Simulation summary

Formula & Symmetry & Functional & Volume [Å^3/atom] & lab value \\
\hline
Sc$_2$ZnN & Cmcm & GGA-PBEsol & 14.7 & - \\
MgCu$_2$I$_4$ & I$\bar{4}$2m & OFR2 & 31.2 & - \\
Au$_5$Zn$_2$Ga$_2$ & C2/m & GGA-PBEsol & 17.0 & - \\
TaW3Co6 & P1 & GGA-PBEsol & 12.4 & - \\
Pd$_2$PtCu$_2$ & Pm & GGA-PBEsol & 13.5 & - \\
Cr12AlGaGe2 & Fm-3 & SevenNet-0 (machine-learned potential) & 12.1 & - \\
AgHg$_2$GaS$_2$Se$_2$ & Cm & r2SCAN meta-GGA & 25.5 & - \\
RhPt$_2$Sn$_4$ & R$\bar{3}$m & PET-OMAD-S (machine-learned potential) & 20.6 & - \\
Y$_3$Pt$_2$PdIn$_2$Sn & Amm2 & PET-OMat-S (machine-learned potential) & 21.9 & - \\
Al$_3$B$_3$N$_3$Sb$_2$P & P31m & r2SCAN meta-GGA & 13.4 & - \\
Nb$_2$Pt$_2$Ag$_5$Pd$_3$ & Cm & HSE06 hybrid DFT & 16.3 & - \\
La4PtPd3 & Pmm2 & r2SCAN meta-GGA & 25.5 & - \\
YTiCu$_6$ & Pmm2 & GGA-PBEsol & 14.0 & - \\
BaSr$_2$Zn$_3$O$_6$ & C2 & HSE06 hybrid DFT & 15.8 & - \\
HgIn$_4$P$_4$S & R3m & HSE06 hybrid DFT & 25.8 & - \\
K2LiInAs2 & Cmce & PET-MAD-S 1.6 (machine-learned potential) & 26.7 & volume 26.55 Å³/atom (diffraction) \\
ordered Al$_{0.5}$Ga$_{1.5}$TiO$_5$ & Cm & GGA-PBEsol & 10.9 & - \\
Hg2SeTe & Pmn21 & GGA-PBEsol & 31.7 & - \\
V$_4$Mo$_2$MnFe & Pmm2 & HSE12 & 12.8 & - \\
V$_3$C & Pnma & SevenNet-l3i5 (machine-learned potential) & 10.9 & - \\
Ti$_4$FeZn & P4/mmm & GGA-PBEsol & 14.7 & - \\
ordered Y$_3$As$_{0.5}$Sb$_{1.5}$Bi & C2 & r2SCAN meta-GGA & 29.6 & - \\
ordered Mo$_{0.5}$W$_{0.5}$Ni$_4$ & P2/m & PET-OMat-S (machine-learned potential) & 12.0 & - \\
Hf$_2$TiS$_5$Se & Cm & HSE06+D3 & 22.1 & - \\
PdIn2 & Fm-3m & GGA-PBEsol & 21.4 & - \\
Ir$_2$AuSi$_2$ & I4/mmm & r2SCAN meta-GGA & 15.3 & - \\
HgIn$_4$As$_4$Se & R3m & PET-OMAD-S (machine-learned potential) & 28.4 & - \\
MgNiH3 & Pm-3m & SevenNet-0 (machine-learned potential) & 7.5 & - \\
Zr$_8$Cu$_2$GaPd & P422 & SevenNet-0 (machine-learned potential) & 19.9 & - \\
Mg$_4$HgPbSe$_4$Te$_2$ & Cm & r2SCAN meta-GGA & 30.7 & - \\
Nb$_3$Fe & P4/mmm & GGA-PBEsol & 15.5 & - \\
Mg2PtH4 & Fmmm & r2SCAN meta-GGA & 8.9 & - \\